{"formula": "ZrMoSn2S8", "sg": "C2/m", "xc": "DFT (r2SCAN)", "lowest optical phonon at the zone centre (negative if imaginary) [cm⁻¹]": -104.5}
{"formula": "Cd2ZnSSe2", "sg": "P3m1", "xc": "LAK", "remark": "doubtful: it includes the strain energy of another functional's geometry", "formation energy [eV/atom]": -0.9}
{"formula": "orthorhombic AlBr2I", "sg": "No. 63", "xc": "DFT (PBEsol)", "formation energy [eV/atom]": -0.9}
{"formula": "Cs5CuSbAs", "sg": "R3m", "xc": "DFT (PBEsol)", "electron effective mass [m_e]": 0.21}
{"formula": "tetragonal InHfY2N", "sg": "No. 123", "xc": "SevenNet-0 (machine-learned potential)", "shear modulus (Hill average) [GPa]": 39.02, "Young's modulus (Hill average) [GPa]": 102.3, "elastic constant C11 [GPa]": 149.3, "elastic constant C12 [GPa]": 30.44, "elastic constant C13 [GPa]": 63.85, "elastic constant C33 [GPa]": 234.2}
{"formula": "PdAl4Si", "sg": "I41/amd", "xc": "mBEEF", "density of states within about 0.4 eV of the Fermi level [states/eV per atom]": 0.266}
{"formula": "Pt2CuAl", "sg": "P4/mmm", "xc": "DFT (PBEsol)", "density of states within about 0.4 eV of the Fermi level [states/eV per atom]": 0.213}
{"formula": "cubic Ni5Nb", "sg": "No. 216", "xc": "hybrid DFT (HSE06)", "volume [Å³/atom]": 12}
{"formula": "IrRuO4", "sg": "Cmmm", "case": "1 + 1 superlattice", "xc": "DFT (PBEsol)", "electron-phonon coupling constant λ": 0.194, "electrons' mean free path at 300 K [nm]": 12.74}
{"formula": "tetragonal Al2ZnCuAu2Ti2", "sg": "No. 115", "xc": "HSE12", "theoretical band gap [eV]": 0.0}
{"formula": "zinc-blende InP", "sg": "No. 216", "case": "+2% isotropic strain within the (110) plane", "xc": "MGGAC", "theoretical band gap [eV]": 1.5, "measured": "unstrained InP (zincblende, F-43m): band gap 1.34 eV (300 K, direct)"}
{"formula": "tetragonal ULi3O4", "sg": "No. 139", "case": "+2% uniaxial deformation along [100]", "xc": "DFT (r2SCAN)", "remark": "doubtful", "lowest optical phonon at the zone centre (negative if imaginary) [cm⁻¹]": 131.1}
{"formula": "D022 Ni3Ta", "xc": "MACE-MPA-0 (machine-learned potential)", "volume [Å³/atom]": 12, "measured": "volume 12.26 Å³/atom (diffraction)"}
{"formula": "trigonal Sn2Ge7Si3", "sg": "No. 156", "xc": "DFT (r2SCAN)", "lowest optical phonon at the zone centre (negative if imaginary) [cm⁻¹]": 38.72}
{"formula": "tetragonal CoLaBaS4", "sg": "No. 107", "xc": "hybrid DFT (HSE06)", "formation energy [eV/atom]": -1.6}
{"formula": "tetragonal AlZnSr4", "sg": "No. 123", "case": "with the lattice vectors of Ca4ZnAl", "xc": "WC", "remark": "doubtful", "density of states within about 0.2 eV of the Fermi level [states/eV per atom]": 0.573}
{"formula": "Be3CdSeTe3", "sg": "R3m", "xc": "SevenNet-l3i5 (machine-learned potential)", "shear modulus (Hill average) [GPa]": 17.42, "Young's modulus (Hill average) [GPa]": 46.13, "elastic constant C11 [GPa]": 61.96, "elastic constant C12 [GPa]": 27.46, "elastic constant C13 [GPa]": 31.54, "elastic constant C33 [GPa]": 97.50}
{"formula": "hexagonal CdPt3", "sg": "No. 187", "xc": "r²SCAN+rVV10", "density of states within about 0.2 eV of the Fermi level [states/eV per atom]": 1.025, "mean Fermi velocity [10⁵ m/s]": 3.999}
{"formula": "trigonal Sb3GaN4", "sg": "No. 156", "xc": "DFT (r2SCAN)", "density of states within about 0.2 eV of the Fermi level [states/eV per atom]": 0.306}
{"formula": "rhombohedral BiAg2NaBr6", "sg": "No. 146", "xc": "DFT (PBEsol)", "bulk modulus [GPa]": 28}
{"formula": "SrLi2O2", "sg": "I41/amd", "xc": "r²SCAN+D4", "remark": "doubtful", "hole mass (harmonic mean over directions) [m_e]": 1.717}
{"formula": "YScP2", "sg": "P4/mmm", "xc": "r²SCAN+rVV10", "volume [Å³/atom]": 21}
{"formula": "rhombohedral ZnNiAuSr", "sg": "No. 160", "xc": "DFT (r2SCAN)", "volume [Å³/atom]": 22}
{"formula": "tetragonal Al2SiS", "sg": "No. 122", "xc": "PET-MAD-S 1.6 (machine-learned potential)", "remark": "without LO-TO splitting", "highest zone-center phonon [cm-1]": 481}
{"formula": "NaInCl4", "sg": "I-4", "xc": "GW (G0W0@HSE06)", "theoretical band gap [eV]": 7.3}
{"formula": "MgYZn4", "sg": "P6/mmm", "xc": "hybrid DFT (HSE06)", "volume [Å³/atom]": 19}
{"formula": "monoclinic Zn2Mg2STe3", "sg": "No. 6", "xc": "OFR2", "electron effective mass [m_e]": 0.15}
{"formula": "monoclinic AlAuCs2H6", "sg": "No. 8", "xc": "DFT (r2SCAN)", "remark": "doubtful", "electron effective mass [m_e]": 1.12}
{"formula": "orthorhombic Hg3MgSeTe3", "sg": "No. 38", "xc": "PET-OMat-S (machine-learned potential)", "elastic Debye temperature [K]": 143.7}
{"formula": "hexagonal GaAgSc", "sg": "No. 187", "case": "-0.75% uniaxial deformation along [1-100]", "xc": "DFT (r2SCAN)", "mean transverse strain [%]": 0.233}
{"formula": "trigonal GaLaSi2", "sg": "No. 164", "xc": "PET-MAD-S 1.6 (machine-learned potential)", "volume [Å³/atom]": 22}
{"formula": "cubic AuK2I", "sg": "No. 225", "xc": "DFT (PBEsol)", "electron effective mass [m_e]": 0.40}